With r2SCAN+rVV10, we obtain for trigonal CsTi₁₅B₂₄Sb₆ (space group P3̄1m) a volume per atom of 12.8 Å3/atom. With r2SCAN+rVV10, we obtain for tetragonal RbMgBi (space group P4/nmm) a volume per atom of 35.2 Å3/atom. With DFT-r2SCAN, we obtain for orthorhombic Hf₃GeSi₅ (space group F222) a volume per atom of 16.2 Å3/atom. Calculations on monoclinic Cu₆IrO₈ (space group C2/m) with DFT-r2SCAN yield a volume per atom of 10.5 Å3/atom. Calculations on tetragonal V₂O₅ (space group P4₁) with r2SCAN+U yield a volume per atom of 14.2 Å3/atom. When V2O5 (Pmmn) is measured, the volume is 12.65 Å³/atom (diffraction). With r2SCAN+rVV10, we obtain for orthorhombic Li₃NbSe₄ (space group Pna2₁) a volume per atom of 24.4 Å3/atom. With revTPSS, we obtain for cubic Y₄Rh₃ (space group I4̄3d) a volume per atom of 22.1 Å3/atom. Calculations on Na2La2Cu(BO3)3 (space group Ima2) with DFT-r2SCAN yield a volume per atom of 12.5 Å3/atom. Calculations on orthorhombic ZnS (space group Pnnm) with r2SCAN+rVV10 yield a volume per atom of 20.2 Å3/atom. Experimentally, ZnS (10-layer polytype, P63mc) has a volume of 19.76 Å³/atom (diffraction). With r2SCAN+rVV10, we obtain for tetragonal BaSr₂La₂YTe₆ (space group P4̄m2) a volume per atom of 35.1 Å3/atom. Calculations on MgZn4O5 (space group P21) with r2SCAN+rVV10 yield a volume per atom of 11.7 Å3/atom. Calculations on tetragonal GaTi₄Ge₃Te₄ (space group P4̄2m) with DFT-r2SCAN yield a volume per atom of 19.5 Å3/atom.